r2SCAN+rVV10 gives CuPt-ordered In2SbAs [R3m] an incompressibility of 52 GPa.
r²SCAN predicts that the (110) surface of HgZn3O4 [Pmn21] has a surface energy of 0.87 J/m^2.
As measured, PdMn (CuAuI type, P4/mmm) has an ordered moment of 4.4 μB (for Mn, 298 K, neutron diffraction). r²SCAN predicts that L10 PdMn [No. 123] has a site magnetic moment (max.) of 4.12 μB, a magnetic polarization J of 0.00 T, a magnitude of the spin polarization at the Fermi level of 0.00 % and a FM stabilisation energy against the most favourable competing order of -162 meV per magnetic atom.
r²SCAN gives a MoNb$_2$Ti$_3$(3 1 $\bar{2}$) slab [No. 12] an E$_{vac}$ − E$_F$ of 4.49 eV.
Experiment gives MgF2 (P42/mnm) a volume of 10.87 Å³/atom (diffraction). r²SCAN gives MgF2 [Pbcn] an average volume per atom of 10.7 Å³ per atom.
derived from first-order quasi-harmonic phonons in HSE06 (with r2SCAN's k-mesh correction) predicts that rhombohedral Al4C3 [R-3m] has a thermoelastic relaxation strength at room temperature (HSE06) of 6.03 parts per thousand.
r2SCANh, of the electrons alone, at long wavelengths predicts that monoclinic LaTaO4 [P21/c] has a Δn of 0.045 and an index of refraction (n) of 2.114.
r²SCAN predicts that AlY$_9$Ge$_3$S$_{21}$ [No. 146] has a d$_h$ of 13.4 pC/N, a minimum principal piezoelectric strain coefficient for a field along the polar axis of -20.9 pC/N, a largest shear piezoelectric strain constant of 59.5 pC/N and a max. thickness-shear k² of 23.8 %.
Experimentally, Nb2O5 (amorphous) has a thermal conductivity of 1.1 W/(m K) (film, 298 K, after heating to 500 C, picosecond thermoreflectance). HSE06 gives zeta-Nb$_2$O$_5$ (temperature: 300) a BTE-calculated κ$_{latt}$ in the direction of easiest heat flow at room temperature (DFT-HSE06) of 7.95 W m⁻¹ K⁻¹, an average lattice thermal conductivity without isotope scattering at room temperature from the Boltzmann transport equation using HSE06 of 6.81 W m⁻¹ K⁻¹, a τ$_{4ph}$⁻¹/τ$_{tot}$⁻¹ for heat-carrying phonons at room temperature (HSE06, Boltzmann equation) of 5.0 %, a HSE06 BTE mean free path Λ$_{50}$ at 50% thermal conductivity accumulation at room temperature of 28.1 nm, a lattice thermal conductivity κ$_a$ at room temperature (Boltzmann transport, HSE06 hybrid functional) of 6.74 W m⁻¹ K⁻¹ and a κ$_{lat}$ along the b axis at room temperature from the phonon Boltzmann equation in HSE06 of 6.95 W m⁻¹ K⁻¹.
PBEsol gives InCoSc$_2$ [No. 123] a formation energy per atom of -0.45 eV/atom.
AMSET without the carriers' screening of phonons (r2SCAN's bands fitted to HSE06's, with spin-orbit coupling) predicts that stannite-type ZnCu$_2$SiTe$_4$ has a p-type carrier mobility at 600 K computed with AMSET of 122 cm² V⁻¹ s⁻¹, a peak thermoelectric power factor (PF) for holes calculated with AMSET at 600 K of 29.9 μW/(cm K²), a Seebeck coefficient calculated with AMSET at 600 K and a hole concentration of 10¹⁹ cm⁻³ of 345 μV/K, a maximum p-type thermoelectric figure of merit at 600 K (assumed κ$_L$) of 1.04, a hole mobility μ$_h$ at 600 K along the second-highest-mobility axis (AMSET) of 120 cm² V⁻¹ s⁻¹ and a polar optical phonon scattering rate of holes in the pure crystal at 600 K of 29.1 per ps.
r²SCAN predicts that Ti4C3O [R-3m] has an incompressibility of 242 GPa.
r²SCAN predicts that a ZnCaLi(2 0 $\bar{1}$) slab [No. 12] has a surface energy of 0.53 J/m^2.
r2SCAN+rVV10 gives TiOF [No. 123] a formation energy per atom of -3.43 eV/atom.
In the lab, CrCuO2 (R-3m) shows a thermal conductivity of 5.5 W/(m K) (polycrystal, 300 K). HSE06 predicts that delafossite CrCuO$_2$ (remark: without scattering by spins) has a lattice thermal conductivity κ$_a$ at room temperature (Boltzmann transport, HSE06 hybrid functional) of 77.60 W m⁻¹ K⁻¹, a κ$_{lat}$ along the b axis at room temperature from the phonon Boltzmann equation in HSE06 of 77.60 W m⁻¹ K⁻¹, a lattice thermal conductivity along the c axis at room temperature (BTE, HSE06) of 90.73 W m⁻¹ K⁻¹, an average lattice thermal conductivity without isotope scattering at room temperature from the Boltzmann transport equation using HSE06 of 84.12 W m⁻¹ K⁻¹ and a BTE-calculated κ$_{latt}$ in the direction of easiest heat flow at room temperature (DFT-HSE06) of 90.73 W m⁻¹ K⁻¹.
HSE06 predicts that SnLa$_2$Se [No. 166] has a net spin moment of 0.00 Bohr magnetons per atom.
In the lab, GeI2 (P-3m1) shows a band gap of 2.59 eV (optical measurement). HSE06 predicts that CdI2-type GeI$_2$ has a computed minimum direct band gap of 2.61 eV.
r2SCAN+rVV10 gives SnKAs [No. 186] a G of 20 GPa and a Young's modulus of 49 GPa.
r2SCAN+rVV10 predicts that SnLi$_2$SiS$_4$ [No. 121] has a ρ$_{calc}$ of 3.06 g cm⁻³, an energy relative to competing phases of 25 meV/atom and a crystal binding energy relative to isolated atoms of 3.99 eV/atom.
Boltzmann equation in r2SCAN+rVV10 gives Cd4BeS5 [I-4] a ratio of coherence conductivity κ$_c$ to total lattice thermal conductivity κ$_L$ at room temperature (BTE with the r2SCAN functional) of 1.77 %, a ratio of largest to smallest principal lattice thermal conductivity at room temperature from the phonon Boltzmann equation at the r²SCAN level of 1.27, a lattice thermal conductivity along the least conductive direction at room temperature (BTE, r2SCAN) of 4.63 W m⁻¹ K⁻¹, an average relative linewidth ⟨Γ/ω⟩ at room temperature from the r2SCAN phonon Boltzmann equation of 1.26 % and a direction-averaged lattice contribution to the thermal conductivity at room temperature from Boltzmann transport theory at the r2SCAN level of 5.47 W m⁻¹ K⁻¹.
Measurements on GeO2 (phase not stated) find a density of 4.228 g/cm³ (given as specific gravity) and a cohesive energy of 5.01 eV per atom (heats of formation). r2SCAN+rVV10 gives α-PbO2-type GeO2 [Pbcn] a ρ$_{calc}$ of 6.38 g cm⁻³ and a crystal binding energy relative to isolated atoms of 5.12 eV/atom.
r²SCAN gives Rb5Sb2As2 [C2/m] an a-axis plasma frequency of 0.38 eV, a plasma frequency along the b axis of 1.71 eV and an ω$_p$,c of 0.59 eV.
r²SCAN gives MoNb$_{15}$O$_{40}$F [No. 5] an incompressibility of 169 GPa.
r²SCAN gives an Ir$_6$Mg$_2$B(3 3 1) slab [No. 225] a surface energy of 2.34 J/m^2.